| Formula | Symmetry | System | observed | Functional | Result |
|---|---|---|---|---|---|
| TiV3C4 | Pmm2 | - | - | r2SCAN | a 3.211 Å; unit-cell parameter b 6.432 Å; cell parameter along the c axis 4.540 Å; mass density 4.404 g cm⁻³; nearest-neighbor distance averaged over all atoms 1.943 Å |
| CdI2-type germanium diiodide | - | -0.75% biaxial strain parallel to (0001) | unstrained GeI2 (hexagonal, P-3m1): a = 4.249, c = 6.833 Å (single crystal) | r2SCAN+rVV10 | a 4.192 Å; cell parameter along the c axis 6.930 Å; mass density 5.139 g cm⁻³; nearest-neighbor distance averaged over all atoms 2.993 Å; minimum first-shell coordination distance d_min of Ge 2.993 Å; largest Ge–ligand distance in the first coordination shell 2.993 Å |
| In3AlSb3As | Cm | - | - | HSE06 | a 8.951 Å; unit-cell parameter b 8.973 Å; cell parameter along the c axis 7.731 Å; mass density 5.307 g cm⁻³; nearest-neighbor distance averaged over all atoms 2.629 Å; cell angle beta (conventional cell) 125.1 ° |
| trigonal In2AlP2As | P3m1 | -0.5% biaxial strain parallel to (0001) | - | r2SCAN | a 4.102 Å; cell parameter along the c axis 10.11 Å; mass density 4.435 g cm⁻³; nearest-neighbor distance averaged over all atoms 2.467 Å; minimum first-shell coordination distance d_min of Al 2.357 Å; largest Al–ligand distance in the first coordination shell 2.490 Å |
| trigonal YScCu2Ga2 | P-3m1 | at 6 GPa | - | r2SCAN | a 4.196 Å; cell parameter along the c axis 6.609 Å; mass density 6.599 g cm⁻³; nearest-neighbor distance averaged over all atoms 2.590 Å; minimum first-shell coordination distance d_min of Ga 2.423 Å; largest Ga–ligand distance in the first coordination shell 2.423 Å |
| monoclinic KCuH2 | C2/m | [001] axis strained uniaxially by +1% | - | PBEsol | a 11.07 Å; unit-cell parameter b 4.616 Å; cell parameter along the c axis 5.663 Å; mass density 2.788 g cm⁻³; nearest-neighbor distance averaged over all atoms 1.986 Å; minimum first-shell coordination distance d_min of H 1.696 Å |
| tetragonal AgCuTl2S4 | I-42m | +3.6% biaxial strain parallel to (001) | - | r2SCAN | a 6.032 Å; cell parameter along the c axis 10.65 Å; mass density 6.069 g cm⁻³; nearest-neighbor distance averaged over all atoms 2.406 Å; minimum first-shell coordination distance d_min of Tl 2.609 Å; largest Tl–ligand distance in the first coordination shell 2.609 Å |
| orthorhombic Sn3ZnO4 | Amm2 | -1% biaxial strain parallel to (001) | - | HSE06+D3 | a 3.841 Å; unit-cell parameter b 7.346 Å; cell parameter along the c axis 9.713 Å; mass density 5.883 g cm⁻³; nearest-neighbor distance averaged over all atoms 2.084 Å; minimum first-shell coordination distance d_min of Zn 1.982 Å |
| monoclinic RhCuTe4 | P2/m | at 4 GPa | - | r2SCAN | a 5.173 Å; unit-cell parameter b 3.936 Å; cell parameter along the c axis 6.915 Å; mass density 7.983 g cm⁻³; nearest-neighbor distance averaged over all atoms 2.604 Å; minimum first-shell coordination distance d_min of Te 2.572 Å |
| Al3PAs2 | P3m1 | at 3 GPa | - | r2SCAN | a 3.920 Å; cell parameter along the c axis 9.603 Å; mass density 3.402 g cm⁻³; nearest-neighbor distance averaged over all atoms 2.385 Å; minimum first-shell coordination distance d_min of P 2.346 Å; largest P–ligand distance in the first coordination shell 2.379 Å |
| orthorhombic BiCuO4 | Cmmm | +0.5% biaxial strain parallel to (001) | - | r2SCAN | a 6.547 Å; unit-cell parameter b 6.568 Å; cell parameter along the c axis 3.273 Å; mass density 7.941 g cm⁻³; nearest-neighbor distance averaged over all atoms 1.972 Å; minimum first-shell coordination distance d_min of O 1.897 Å |
| orthorhombic CdHgSTe | Pmm2 | - | - | r2SCAN | a 4.424 Å; unit-cell parameter b 4.427 Å; cell parameter along the c axis 6.188 Å; mass density 6.476 g cm⁻³; nearest-neighbor distance averaged over all atoms 2.647 Å |
| tetragonal YSc2InN4 | I4/mmm | [110] axis strained uniaxially by +1% | - | r2SCAN | a 4.695 Å; cell parameter along the c axis 9.236 Å; mass density 5.705 g cm⁻³; nearest-neighbor distance averaged over all atoms 2.306 Å; minimum first-shell coordination distance d_min of Sc 2.309 Å; largest Sc–ligand distance in the first coordination shell 2.347 Å |
| orthorhombic SbNS2Cl6 | Immm | at 2 GPa | SbNS2Cl6 (Immm): a = 7.07, b = 7.976, c = 9.299 Å (diffraction, on the paper's own axes) | HSE06+D3 | a 6.875 Å; unit-cell parameter b 7.738 Å; cell parameter along the c axis 8.955 Å; mass density 2.876 g cm⁻³; nearest-neighbor distance averaged over all atoms 2.097 Å; minimum first-shell coordination distance d_min of S 1.473 Å |
| orthorhombic AgAuSn8 | C222 | +1% biaxial strain parallel to (100) | - | r2SCAN | a 6.422 Å; unit-cell parameter b 12.27 Å; cell parameter along the c axis 6.577 Å; mass density 8.037 g cm⁻³; nearest-neighbor distance averaged over all atoms 2.902 Å; minimum first-shell coordination distance d_min of Au 2.894 Å |
| C49 TiSi2 | Cmcm | +1% biaxial strain in the (100) plane | TiSi2 (Cmcm): a = 3.55, b = 13.49, c = 3.55 Å (film, X-ray diffraction, on the paper's own axes); unstrained TiSi2 (C49, Cmcm): density 3.85 g/cm³ (X-ray) | r2SCAN | a 3.508 Å; unit-cell parameter b 13.65 Å; cell parameter along the c axis 3.600 Å; mass density 4.009 g cm⁻³; nearest-neighbor distance averaged over all atoms 2.497 Å; minimum first-shell coordination distance d_min of Ti 2.591 Å |
| Hf2TiTe6 | P-3m1 | -1% biaxial strain in the (0001) plane | - | r2SCAN+D3(BJ) | a 3.870 Å; cell parameter along the c axis 20.13 Å; mass density 7.444 g cm⁻³; nearest-neighbor distance averaged over all atoms 2.834 Å; minimum first-shell coordination distance d_min of Te 2.781 Å; largest Te–ligand distance in the first coordination shell 2.861 Å |
| tetragonal YAu2Si2 | I4/mmm | - | a = 4.23, c = 10.18 Å (ThCr2Si2 type, X-ray powder diffraction) | PBEsol | a 4.209 Å; cell parameter along the c axis 10.15 Å; mass density 9.953 g cm⁻³; nearest-neighbor distance averaged over all atoms 2.563 Å |
| tetragonal Cu3Al | I4/mmm | - | - | r2SCAN | a 3.603 Å; cell parameter along the c axis 7.426 Å; mass density 7.497 g cm⁻³; nearest-neighbor distance averaged over all atoms 2.548 Å |
| alpha-cristobalite SiO2 | P41212 | +2% uniaxial strain along [001] | unstrained SiO2 (low cristobalite, P41212): density 2.3 g/cm³ (296 K); unstrained SiO2 (α cristobalite, P41212): a = 4.97, c = 6.92 Å | HSE06 | a 5.079 Å; cell parameter along the c axis 7.225 Å; mass density 2.142 g cm⁻³; nearest-neighbor distance averaged over all atoms 1.609 Å; minimum first-shell coordination distance d_min of O 1.609 Å; largest O–ligand distance in the first coordination shell 1.609 Å |
| orthorhombic Al3NPAs | Imm2 | - | - | r2SCAN | a 3.676 Å; unit-cell parameter b 3.679 Å; cell parameter along the c axis 15.14 Å; mass density 3.257 g cm⁻³; nearest-neighbor distance averaged over all atoms 2.183 Å |
| trigonal ZrSn2S4Se2 | P3m1 | - | - | r2SCAN+D3(BJ) | a 3.710 Å; cell parameter along the c axis 18.02 Å; mass density 4.753 g cm⁻³; nearest-neighbor distance averaged over all atoms 2.600 Å; minimum first-shell coordination distance d_min of Se 2.676 Å; largest Se–ligand distance in the first coordination shell 2.690 Å |
| rhombohedral gallium antimonide (GaSb) | R-3m | [0001] axis strained uniaxially by -1% | unstrained GaSb (zincblende, F-43m): density 5.63 g/cm³ (300 K) | r2SCAN | a 4.353 Å; cell parameter along the c axis 21.13 Å; mass density 5.502 g cm⁻³; nearest-neighbor distance averaged over all atoms 2.558 Å; minimum first-shell coordination distance d_min of Ga 2.450 Å; largest Ga–ligand distance in the first coordination shell 2.665 Å |
| rhombohedral Cd5SSe3Te | R3m | at 8 GPa | - | HSE06 | a 4.186 Å; cell parameter along the c axis 51.43 Å; mass density 6.119 g cm⁻³; nearest-neighbor distance averaged over all atoms 2.542 Å; minimum first-shell coordination distance d_min of Cd 2.445 Å; largest Cd–ligand distance in the first coordination shell 2.707 Å |
| TiAl3-type TaPd3 | - | -1.5% biaxial strain parallel to (001) | unstrained TaPd3 (D022, I4/mmm): a = 3.88, c = 7.978 Å | r2SCAN | a 3.837 Å; cell parameter along the c axis 8.129 Å; mass density 13.88 g cm⁻³; nearest-neighbor distance averaged over all atoms 2.713 Å; minimum first-shell coordination distance d_min of Pd 2.713 Å; largest Pd–ligand distance in the first coordination shell 2.795 Å |
| orthorhombic Ti2BiSb3 | Fmm2 | - | - | r2SCAN | a 5.857 Å; unit-cell parameter b 9.622 Å; cell parameter along the c axis 9.506 Å; mass density 8.306 g cm⁻³; nearest-neighbor distance averaged over all atoms 2.930 Å; Sb–neighbour distance averaged over the 5 closest atoms 2.943 Å |
| BeZn4S4Te | R3m | -3.6% uniaxial strain along [11-20] | - | HSE06 | a 3.869 Å; cell parameter along the c axis 47.86 Å; mass density 4.339 g cm⁻³; nearest-neighbor distance averaged over all atoms 2.295 Å; minimum first-shell coordination distance d_min of Be 2.080 Å; largest Be–ligand distance in the first coordination shell 2.379 Å |
| hexagonal PdCu | P-6m2 | - | - | r2SCAN | a 2.698 Å; cell parameter along the c axis 4.250 Å; mass density 10.53 g cm⁻³; nearest-neighbor distance averaged over all atoms 2.635 Å |
| Mg2Zn3CdSe2Te4 | C2 | - | - | r2SCAN | a 6.157 Å; unit-cell parameter b 18.36 Å; cell parameter along the c axis 6.158 Å; mass density 4.893 g cm⁻³; nearest-neighbor distance averaged over all atoms 2.610 Å; cell angle beta (conventional cell) 90.36 ° |
| orthorhombic Rb2PdP2 | Cmcm | - | - | r2SCAN | a 6.601 Å; unit-cell parameter b 14.53 Å; cell parameter along the c axis 6.041 Å; mass density 3.891 g cm⁻³; nearest-neighbor distance averaged over all atoms 2.733 Å; P–neighbour distance averaged over the 3 closest atoms 2.330 Å |
| rhombohedral Ba3Mg3SbAs2H3 | R3 | - | - | r2SCAN | a 7.938 Å; cell parameter along the c axis 15.62 Å; mass density 4.440 g cm⁻³; nearest-neighbor distance averaged over all atoms 2.296 Å |
| VNi3Se4 | P-43m | - | - | PBEsol | a 5.328 Å; mass density 5.960 g cm⁻³; nearest-neighbor distance averaged over all atoms 2.323 Å |